{"compound": "thallium titanium oxide Tl2TiO3", "space_group": "Pnma", "system": "temperature: 300", "method": "r2SCAN+U", "maximum directional κL at 300 K from the r2SCAN+U phonon Boltzmann transport equation [W/m-K]": 1.83, "κl,avg (300 K, isotopically pure, BTE, r²SCAN+U) [W/m-K]": 1.01, "r2SCAN+U BTE 4ph share of heat-carrying phonon scattering at T = 300 K [%]": 17.3, "r2SCAN+U BTE phonon MFP at 50% thermal conductivity accumulation at 300 K [nm]": 2.6, "κph,a (300 K, r2SCAN+U BTE) [W/m-K]": 0.56, "b-axis κL at 300 K from the phonon BTE with r2SCAN+U [W/m-K]": 1.83}
{"compound": "Ca3WO6", "space_group": "Pc", "system": "temperature: 300", "method": "r2SCAN+U", "maximum directional κL at 300 K from the r2SCAN+U phonon Boltzmann transport equation [W/m-K]": 2.60, "κl,avg (300 K, isotopically pure, BTE, r²SCAN+U) [W/m-K]": 2.28, "r2SCAN+U BTE 4ph share of heat-carrying phonon scattering at T = 300 K [%]": 7.0, "r2SCAN+U BTE phonon MFP at 50% thermal conductivity accumulation at 300 K [nm]": 22.1, "κph,a (300 K, r2SCAN+U BTE) [W/m-K]": 2.59, "b-axis κL at 300 K from the phonon BTE with r2SCAN+U [W/m-K]": 2.07}
{"compound": "AlCrB2O6", "space_group": "R-3", "system": "temperature: 300", "method": "r2SCAN+U", "remark": "without scattering by spins", "maximum directional κL at 300 K from the r2SCAN+U phonon Boltzmann transport equation [W/m-K]": 43.10, "κl,avg (300 K, isotopically pure, BTE, r²SCAN+U) [W/m-K]": 41.84, "κph,a (300 K, r2SCAN+U BTE) [W/m-K]": 43.10, "b-axis κL at 300 K from the phonon BTE with r2SCAN+U [W/m-K]": 43.10, "c-axis lattice thermal conductivity at 300 K from the Boltzmann transport equation with r2SCAN+U [W/m-K]": 37.09}
{"compound": "potassium iron platinum oxide KFePtO4", "space_group": "P21/m", "system": "temperature: 300", "method": "r2SCAN+U", "remark": "without scattering by spins", "maximum directional κL at 300 K from the r2SCAN+U phonon Boltzmann transport equation [W/m-K]": 14.87, "κl,avg (300 K, isotopically pure, BTE, r²SCAN+U) [W/m-K]": 8.59, "κph,a (300 K, r2SCAN+U BTE) [W/m-K]": 8.04, "b-axis κL at 300 K from the phonon BTE with r2SCAN+U [W/m-K]": 14.87, "c-axis lattice thermal conductivity at 300 K from the Boltzmann transport equation with r2SCAN+U [W/m-K]": 3.01}
{"compound": "iron(III) antimonate (FeSbO4)", "space_group": "Cmmm", "system": "temperature: 300, grain: 20", "method": "r2SCAN+U", "remark": "without scattering by spins", "maximum directional κL at 300 K from the r2SCAN+U phonon Boltzmann transport equation [W/m-K]": 42.15, "κl,avg (300 K, isotopically pure, BTE, r²SCAN+U) [W/m-K]": 30.02, "κph,a (300 K, r2SCAN+U BTE) [W/m-K]": 28.32, "b-axis κL at 300 K from the phonon BTE with r2SCAN+U [W/m-K]": 18.93, "c-axis lattice thermal conductivity at 300 K from the Boltzmann transport equation with r2SCAN+U [W/m-K]": 42.15}
{"compound": "Fe3O2F4", "space_group": "P42/mnm", "system": "temperature: 300, grain: 50", "method": "r2SCAN+U", "remark": "without scattering by spins", "maximum directional κL at 300 K from the r2SCAN+U phonon Boltzmann transport equation [W/m-K]": 9.23, "κl,avg (300 K, isotopically pure, BTE, r²SCAN+U) [W/m-K]": 9.13, "κph,a (300 K, r2SCAN+U BTE) [W/m-K]": 9.23, "b-axis κL at 300 K from the phonon BTE with r2SCAN+U [W/m-K]": 9.23, "c-axis lattice thermal conductivity at 300 K from the Boltzmann transport equation with r2SCAN+U [W/m-K]": 8.80}
{"compound": "copper tungsten oxide Cu3WO6", "space_group": "Pa-3", "system": "temperature: 300", "method": "r2SCAN+U", "remark": "without scattering by spins", "maximum directional κL at 300 K from the r2SCAN+U phonon Boltzmann transport equation [W/m-K]": 1.48, "κl,avg (300 K, isotopically pure, BTE, r²SCAN+U) [W/m-K]": 1.48, "κph,a (300 K, r2SCAN+U BTE) [W/m-K]": 1.48, "b-axis κL at 300 K from the phonon BTE with r2SCAN+U [W/m-K]": 1.48, "c-axis lattice thermal conductivity at 300 K from the Boltzmann transport equation with r2SCAN+U [W/m-K]": 1.48}
{"compound": "magnesium chromite (MgCr2O4)", "space_group": "Fd-3m", "system": "temperature: 300", "method": "r2SCAN+U", "remark": "without scattering by spins", "maximum directional κL at 300 K from the r2SCAN+U phonon Boltzmann transport equation [W/m-K]": 58.20, "κl,avg (300 K, isotopically pure, BTE, r²SCAN+U) [W/m-K]": 59.66, "κph,a (300 K, r2SCAN+U BTE) [W/m-K]": 58.20, "b-axis κL at 300 K from the phonon BTE with r2SCAN+U [W/m-K]": 58.20, "c-axis lattice thermal conductivity at 300 K from the Boltzmann transport equation with r2SCAN+U [W/m-K]": 58.20}
{"compound": "magnesium tungsten oxide Mg2W3O8", "space_group": "P63mc", "system": "temperature: 300, grain: 50", "method": "r2SCAN+U", "maximum directional κL at 300 K from the r2SCAN+U phonon Boltzmann transport equation [W/m-K]": 23.46, "κl,avg (300 K, isotopically pure, BTE, r²SCAN+U) [W/m-K]": 19.81, "r2SCAN+U BTE 4ph share of heat-carrying phonon scattering at T = 300 K [%]": 1.8, "r2SCAN+U BTE phonon MFP at 50% thermal conductivity accumulation at 300 K [nm]": 101.9, "κph,a (300 K, r2SCAN+U BTE) [W/m-K]": 23.46, "b-axis κL at 300 K from the phonon BTE with r2SCAN+U [W/m-K]": 23.46}
{"compound": "RbNi2GaO6", "space_group": "C2/m", "system": "temperature: 300", "method": "r2SCAN+U", "maximum directional κL at 300 K from the r2SCAN+U phonon Boltzmann transport equation [W/m-K]": 17.68, "κl,avg (300 K, isotopically pure, BTE, r²SCAN+U) [W/m-K]": 12.67, "r2SCAN+U BTE 4ph share of heat-carrying phonon scattering at T = 300 K [%]": 9.9, "r2SCAN+U BTE phonon MFP at 50% thermal conductivity accumulation at 300 K [nm]": 24.5, "κph,a (300 K, r2SCAN+U BTE) [W/m-K]": 17.33, "b-axis κL at 300 K from the phonon BTE with r2SCAN+U [W/m-K]": 17.68}
{"compound": "Cu3PdO4", "space_group": "Cmmm", "system": "temperature: 300", "method": "r2SCAN+U", "remark": "without scattering by spins", "maximum directional κL at 300 K from the r2SCAN+U phonon Boltzmann transport equation [W/m-K]": 73.49, "κl,avg (300 K, isotopically pure, BTE, r²SCAN+U) [W/m-K]": 59.05, "κph,a (300 K, r2SCAN+U BTE) [W/m-K]": 73.49, "b-axis κL at 300 K from the phonon BTE with r2SCAN+U [W/m-K]": 53.55, "c-axis lattice thermal conductivity at 300 K from the Boltzmann transport equation with r2SCAN+U [W/m-K]": 42.00}
{"compound": "magnesium nickel oxide MgNiO2", "space_group": "R-3m", "system": "temperature: 300, grain: 20", "method": "r2SCAN+U", "remark": "without scattering by spins", "maximum directional κL at 300 K from the r2SCAN+U phonon Boltzmann transport equation [W/m-K]": 27.38, "κl,avg (300 K, isotopically pure, BTE, r²SCAN+U) [W/m-K]": 27.40, "κph,a (300 K, r2SCAN+U BTE) [W/m-K]": 27.38, "b-axis κL at 300 K from the phonon BTE with r2SCAN+U [W/m-K]": 27.38, "c-axis lattice thermal conductivity at 300 K from the Boltzmann transport equation with r2SCAN+U [W/m-K]": 22.72}
{"compound": "copper magnesium titanium oxide Cu2MgTiO4", "space_group": "C2/m", "system": "temperature: 300", "method": "r2SCAN+U", "maximum directional κL at 300 K from the r2SCAN+U phonon Boltzmann transport equation [W/m-K]": 14.71, "κl,avg (300 K, isotopically pure, BTE, r²SCAN+U) [W/m-K]": 10.50, "r2SCAN+U BTE 4ph share of heat-carrying phonon scattering at T = 300 K [%]": 20.4, "r2SCAN+U BTE phonon MFP at 50% thermal conductivity accumulation at 300 K [nm]": 30.9, "κph,a (300 K, r2SCAN+U BTE) [W/m-K]": 14.43, "b-axis κL at 300 K from the phonon BTE with r2SCAN+U [W/m-K]": 9.63}
{"compound": "calcite-type ferric borate", "space_group": "R-3c", "system": "temperature: 300", "method": "r2SCAN+U", "remark": "without scattering by spins", "maximum directional κL at 300 K from the r2SCAN+U phonon Boltzmann transport equation [W/m-K]": 17.58, "κl,avg (300 K, isotopically pure, BTE, r²SCAN+U) [W/m-K]": 17.28, "κph,a (300 K, r2SCAN+U BTE) [W/m-K]": 17.58, "b-axis κL at 300 K from the phonon BTE with r2SCAN+U [W/m-K]": 17.58, "c-axis lattice thermal conductivity at 300 K from the Boltzmann transport equation with r2SCAN+U [W/m-K]": 15.95}
{"compound": "Ca2CuWO6", "space_group": "P-1", "system": "temperature: 300", "method": "r2SCAN+U", "remark": "without scattering by spins", "maximum directional κL at 300 K from the r2SCAN+U phonon Boltzmann transport equation [W/m-K]": 4.06, "κl,avg (300 K, isotopically pure, BTE, r²SCAN+U) [W/m-K]": 3.46, "κph,a (300 K, r2SCAN+U BTE) [W/m-K]": 3.21, "b-axis κL at 300 K from the phonon BTE with r2SCAN+U [W/m-K]": 2.95, "c-axis lattice thermal conductivity at 300 K from the Boltzmann transport equation with r2SCAN+U [W/m-K]": 4.04}
{"compound": "iron vanadium fluoride FeVF4", "space_group": "Cmmm", "system": "temperature: 300", "method": "r2SCAN+U", "remark": "without scattering by spins", "maximum directional κL at 300 K from the r2SCAN+U phonon Boltzmann transport equation [W/m-K]": 14.20, "κl,avg (300 K, isotopically pure, BTE, r²SCAN+U) [W/m-K]": 9.97, "κph,a (300 K, r2SCAN+U BTE) [W/m-K]": 8.00, "b-axis κL at 300 K from the phonon BTE with r2SCAN+U [W/m-K]": 7.68, "c-axis lattice thermal conductivity at 300 K from the Boltzmann transport equation with r2SCAN+U [W/m-K]": 14.20}
{"compound": "CaV2O6", "space_group": "C2/m", "system": "temperature: 300", "method": "r2SCAN+U", "maximum directional κL at 300 K from the r2SCAN+U phonon Boltzmann transport equation [W/m-K]": 6.85, "κl,avg (300 K, isotopically pure, BTE, r²SCAN+U) [W/m-K]": 4.19, "r2SCAN+U BTE 4ph share of heat-carrying phonon scattering at T = 300 K [%]": 11.3, "r2SCAN+U BTE phonon MFP at 50% thermal conductivity accumulation at 300 K [nm]": 4.0, "κph,a (300 K, r2SCAN+U BTE) [W/m-K]": 2.55, "b-axis κL at 300 K from the phonon BTE with r2SCAN+U [W/m-K]": 6.85}
{"compound": "lithium chromium oxide (LiCrO2)", "space_group": "Fd-3m", "system": "temperature: 300, grain: 20", "method": "r2SCAN+U", "remark": "without scattering by spins", "maximum directional κL at 300 K from the r2SCAN+U phonon Boltzmann transport equation [W/m-K]": 13.40, "κl,avg (300 K, isotopically pure, BTE, r²SCAN+U) [W/m-K]": 13.53, "κph,a (300 K, r2SCAN+U BTE) [W/m-K]": 13.40, "b-axis κL at 300 K from the phonon BTE with r2SCAN+U [W/m-K]": 13.40, "c-axis lattice thermal conductivity at 300 K from the Boltzmann transport equation with r2SCAN+U [W/m-K]": 13.40}
{"compound": "Ni7O10", "space_group": "P2/m", "system": "temperature: 300", "method": "r2SCAN+U", "remark": "without scattering by spins", "maximum directional κL at 300 K from the r2SCAN+U phonon Boltzmann transport equation [W/m-K]": 32.24, "κl,avg (300 K, isotopically pure, BTE, r²SCAN+U) [W/m-K]": 18.29, "κph,a (300 K, r2SCAN+U BTE) [W/m-K]": 10.33, "b-axis κL at 300 K from the phonon BTE with r2SCAN+U [W/m-K]": 32.24, "c-axis lattice thermal conductivity at 300 K from the Boltzmann transport equation with r2SCAN+U [W/m-K]": 9.35}
{"compound": "platinum titanium oxide Pt2TiO6", "space_group": "P42/mnm", "system": "temperature: 300", "method": "r2SCAN+U", "maximum directional κL at 300 K from the r2SCAN+U phonon Boltzmann transport equation [W/m-K]": 36.30, "κl,avg (300 K, isotopically pure, BTE, r²SCAN+U) [W/m-K]": 30.21, "r2SCAN+U BTE 4ph share of heat-carrying phonon scattering at T = 300 K [%]": 3.6, "r2SCAN+U BTE phonon MFP at 50% thermal conductivity accumulation at 300 K [nm]": 85.3, "κph,a (300 K, r2SCAN+U BTE) [W/m-K]": 26.65, "b-axis κL at 300 K from the phonon BTE with r2SCAN+U [W/m-K]": 26.65}
{"compound": "WBO4", "space_group": "I41/amd", "system": "temperature: 300", "method": "r2SCAN+U", "remark": "without scattering by spins", "maximum directional κL at 300 K from the r2SCAN+U phonon Boltzmann transport equation [W/m-K]": 57.09, "κl,avg (300 K, isotopically pure, BTE, r²SCAN+U) [W/m-K]": 45.92, "κph,a (300 K, r2SCAN+U BTE) [W/m-K]": 39.33, "b-axis κL at 300 K from the phonon BTE with r2SCAN+U [W/m-K]": 39.33, "c-axis lattice thermal conductivity at 300 K from the Boltzmann transport equation with r2SCAN+U [W/m-K]": 57.09}
{"compound": "potassium cuprate(III) (KCuO2)", "space_group": "Cmcm", "system": "temperature: 300", "method": "r2SCAN+U", "maximum directional κL at 300 K from the r2SCAN+U phonon Boltzmann transport equation [W/m-K]": 13.18, "κl,avg (300 K, isotopically pure, BTE, r²SCAN+U) [W/m-K]": 6.28, "r2SCAN+U BTE 4ph share of heat-carrying phonon scattering at T = 300 K [%]": 15.3, "r2SCAN+U BTE phonon MFP at 50% thermal conductivity accumulation at 300 K [nm]": 8.3, "κph,a (300 K, r2SCAN+U BTE) [W/m-K]": 2.11, "b-axis κL at 300 K from the phonon BTE with r2SCAN+U [W/m-K]": 3.28}
{"compound": "lithium magnesium vanadium oxide LiMgVO4", "space_group": "Imma", "system": "temperature: 300", "method": "r2SCAN+U", "maximum directional κL at 300 K from the r2SCAN+U phonon Boltzmann transport equation [W/m-K]": 6.80, "κl,avg (300 K, isotopically pure, BTE, r²SCAN+U) [W/m-K]": 5.53, "r2SCAN+U BTE 4ph share of heat-carrying phonon scattering at T = 300 K [%]": 13.0, "r2SCAN+U BTE phonon MFP at 50% thermal conductivity accumulation at 300 K [nm]": 20.0, "κph,a (300 K, r2SCAN+U BTE) [W/m-K]": 4.16, "b-axis κL at 300 K from the phonon BTE with r2SCAN+U [W/m-K]": 6.80}
{"compound": "ZnCuAsO4", "space_group": "P31", "system": "temperature: 300", "method": "r2SCAN+U", "maximum directional κL at 300 K from the r2SCAN+U phonon Boltzmann transport equation [W/m-K]": 0.91, "κl,avg (300 K, isotopically pure, BTE, r²SCAN+U) [W/m-K]": 0.81, "r2SCAN+U BTE 4ph share of heat-carrying phonon scattering at T = 300 K [%]": 44.4, "r2SCAN+U BTE phonon MFP at 50% thermal conductivity accumulation at 300 K [nm]": 5.4, "κph,a (300 K, r2SCAN+U BTE) [W/m-K]": 0.91, "b-axis κL at 300 K from the phonon BTE with r2SCAN+U [W/m-K]": 0.91}
{"compound": "Cs4Cu6O5", "space_group": "P-62c", "system": "temperature: 300", "method": "r2SCAN+U", "maximum directional κL at 300 K from the r2SCAN+U phonon Boltzmann transport equation [W/m-K]": 0.38, "κl,avg (300 K, isotopically pure, BTE, r²SCAN+U) [W/m-K]": 0.32, "r2SCAN+U BTE 4ph share of heat-carrying phonon scattering at T = 300 K [%]": 30.0, "r2SCAN+U BTE phonon MFP at 50% thermal conductivity accumulation at 300 K [nm]": 1.2, "κph,a (300 K, r2SCAN+U BTE) [W/m-K]": 0.29, "b-axis κL at 300 K from the phonon BTE with r2SCAN+U [W/m-K]": 0.29}
{"compound": "LiAgCo2O4", "space_group": "P63/mmc", "system": "temperature: 300", "method": "r2SCAN+U", "maximum directional κL at 300 K from the r2SCAN+U phonon Boltzmann transport equation [W/m-K]": 49.11, "κl,avg (300 K, isotopically pure, BTE, r²SCAN+U) [W/m-K]": 37.20, "r2SCAN+U BTE 4ph share of heat-carrying phonon scattering at T = 300 K [%]": 9.0, "r2SCAN+U BTE phonon MFP at 50% thermal conductivity accumulation at 300 K [nm]": 34.2, "κph,a (300 K, r2SCAN+U BTE) [W/m-K]": 49.11, "b-axis κL at 300 K from the phonon BTE with r2SCAN+U [W/m-K]": 49.11}
{"compound": "Pb3Mg2GeV2O12", "space_group": "I41/acd", "system": "temperature: 300", "method": "r2SCAN+U", "maximum directional κL at 300 K from the r2SCAN+U phonon Boltzmann transport equation [W/m-K]": 1.04, "κl,avg (300 K, isotopically pure, BTE, r²SCAN+U) [W/m-K]": 1.04, "r2SCAN+U BTE 4ph share of heat-carrying phonon scattering at T = 300 K [%]": 21.0, "r2SCAN+U BTE phonon MFP at 50% thermal conductivity accumulation at 300 K [nm]": 2.2, "κph,a (300 K, r2SCAN+U BTE) [W/m-K]": 1.04, "b-axis κL at 300 K from the phonon BTE with r2SCAN+U [W/m-K]": 1.04}
{"compound": "V3KSi2O9", "space_group": "P63/mmc", "system": "temperature: 300", "method": "r2SCAN+U", "remark": "without scattering by spins", "maximum directional κL at 300 K from the r2SCAN+U phonon Boltzmann transport equation [W/m-K]": 9.65, "κl,avg (300 K, isotopically pure, BTE, r²SCAN+U) [W/m-K]": 9.10, "κph,a (300 K, r2SCAN+U BTE) [W/m-K]": 9.65, "b-axis κL at 300 K from the phonon BTE with r2SCAN+U [W/m-K]": 9.65, "c-axis lattice thermal conductivity at 300 K from the Boltzmann transport equation with r2SCAN+U [W/m-K]": 7.55}
{"compound": "Ag4Mn3O8", "space_group": "P41212", "system": "temperature: 300", "method": "r2SCAN+U", "remark": "without scattering by spins", "maximum directional κL at 300 K from the r2SCAN+U phonon Boltzmann transport equation [W/m-K]": 0.90, "κl,avg (300 K, isotopically pure, BTE, r²SCAN+U) [W/m-K]": 0.89, "κph,a (300 K, r2SCAN+U BTE) [W/m-K]": 0.90, "b-axis κL at 300 K from the phonon BTE with r2SCAN+U [W/m-K]": 0.90, "c-axis lattice thermal conductivity at 300 K from the Boltzmann transport equation with r2SCAN+U [W/m-K]": 0.84}
{"compound": "layered LCO", "system": "temperature: 300", "method": "r2SCAN+U", "maximum directional κL at 300 K from the r2SCAN+U phonon Boltzmann transport equation [W/m-K]": 41.10, "κl,avg (300 K, isotopically pure, BTE, r²SCAN+U) [W/m-K]": 30.64, "r2SCAN+U BTE 4ph share of heat-carrying phonon scattering at T = 300 K [%]": 15.0, "r2SCAN+U BTE phonon MFP at 50% thermal conductivity accumulation at 300 K [nm]": 28.9, "κph,a (300 K, r2SCAN+U BTE) [W/m-K]": 41.10, "b-axis κL at 300 K from the phonon BTE with r2SCAN+U [W/m-K]": 41.10, "measured": "thermal conductivity = 4 W/(m K) (polycrystal, 280 K, steady-state)"}
{"compound": "Al2MnGeO6", "space_group": "R3", "system": "temperature: 300", "method": "r2SCAN+U", "remark": "without scattering by spins", "maximum directional κL at 300 K from the r2SCAN+U phonon Boltzmann transport equation [W/m-K]": 12.61, "κl,avg (300 K, isotopically pure, BTE, r²SCAN+U) [W/m-K]": 12.07, "κph,a (300 K, r2SCAN+U BTE) [W/m-K]": 12.61, "b-axis κL at 300 K from the phonon BTE with r2SCAN+U [W/m-K]": 12.61, "c-axis lattice thermal conductivity at 300 K from the Boltzmann transport equation with r2SCAN+U [W/m-K]": 10.74}
{"compound": "magnesium vanadium oxide Mg3VO4", "space_group": "Pm-3m", "system": "temperature: 300, grain: 20", "method": "r2SCAN+U", "remark": "without scattering by spins", "maximum directional κL at 300 K from the r2SCAN+U phonon Boltzmann transport equation [W/m-K]": 44.81, "κl,avg (300 K, isotopically pure, BTE, r²SCAN+U) [W/m-K]": 47.10, "κph,a (300 K, r2SCAN+U BTE) [W/m-K]": 44.81, "b-axis κL at 300 K from the phonon BTE with r2SCAN+U [W/m-K]": 44.81, "c-axis lattice thermal conductivity at 300 K from the Boltzmann transport equation with r2SCAN+U [W/m-K]": 44.81}